First-principles data

1T-niobium ditelluride in #164 by r2SCAN+rVV10 (remark: the magnetic order is undecided) -> magnetization M 0.00 μB/atom
h-MgO in P63/mmc by HSE06 -> computed band gap 5.05 eV [measured: MgO (magnesia, Fm-3m): band gap 7.8 eV]
triclinic As2MnO6Si in #2 by r2SCAN+U -> shear modulus 14 GPa, E-modulus 35 GPa
MgScZr3N5 in Cmmm by r2SCAN -> volume per atom 11.7 A^3/atom
monoclinic CaGaMgO6Ta(010) surface in #7, against: SiC by r2SCAN (remark: about 1.4 eV less on a face of like energy) -> semilocal IP 8.07 eV, EA (semi-local DFT) 3.34 eV
NaCu15ZnBe7Si8Te32 in P1 by r2SCANh -> computed band gap 0.86 eV
orthorhombic Ca4Li10NaNbS20Si4 in #23 by r2SCAN+rVV10 -> computed band gap 1.84 eV
Ni2GeTc2TeO14 in P-31c by r2SCAN+U+rVV10 -> magnetization M 0.00 μB/atom
Li9Co8Al19 in P-31m by r2SCAN -> formation energy -0.30 eV per atom
monoclinic O3SbY in #14 by a fit to the RPA's screening (on r2SCAN's bands) -> range-separation parameter μ 1.31 Å⁻¹
tetragonal FeNi2Rh in #123 by r2SCAN -> formation energy -0.14 eV per atom
Ti4Os5Ge in R-3m by r2SCAN -> computed band gap 0.00 eV
tetragonal lithium gallate (LiGaO2) in #141 by r2SCAN+rVV10 -> volume per atom 8.5 A^3/atom [measured: LiGaO2 (Pna21): volume 10.75 Å³/atom (diffraction)]
orthorhombic NaO4ScSi in #62 by r2SCAN -> D_calc 3.26 g/cm³, E_compound − E_competing phases -10 meV atom⁻¹, cohesion energy 6.18 eV per atom
double perovskite Sr2AlTaO6 in Fm-3m by PBEsol -> D_calc 6.79 g/cm³, E_compound − E_competing phases -63 meV atom⁻¹
cubic barium nitridoborate (Ba3B2N4) in #221, (100) slab by r2SCAN (remark: perhaps lowered by a distortion) -> surface energy per unit area 0.77 J/m2
TaW2Au in P4/nmm by r2SCAN -> D_calc 18.64 g/cm³, cohesion energy 6.84 eV per atom, density of states at the Fermi level 0.657 per eV per atom
orthorhombic F24Mg7RuZn4 in #47 by r2SCAN -> D_calc 4.05 g/cm³, E_compound − E_competing phases 37 meV atom⁻¹, cohesion energy 4.46 eV per atom
ZnBe4Se5 in P21, (102) surface by r2SCAN+rVV10 -> surface energy per unit area 0.61 J/m2
hexagonal MoNi2P4W in #187 by r2SCAN -> incompressibility 202 GPa
trigonal AlLi5Se2Si in #164 by r2SCAN -> formation energy -1.02 eV per atom
rhombohedral B2FeMoO6 in #148 by r2SCAN+U -> formation energy -2.29 eV per atom
rhombohedral Ba2FP in #166 by r2SCAN+rVV10 -> shear modulus 18 GPa, E-modulus 47 GPa
triclinic Ce4O13Sr4 in #1 by r2SCAN -> formation energy -3.24 eV per atom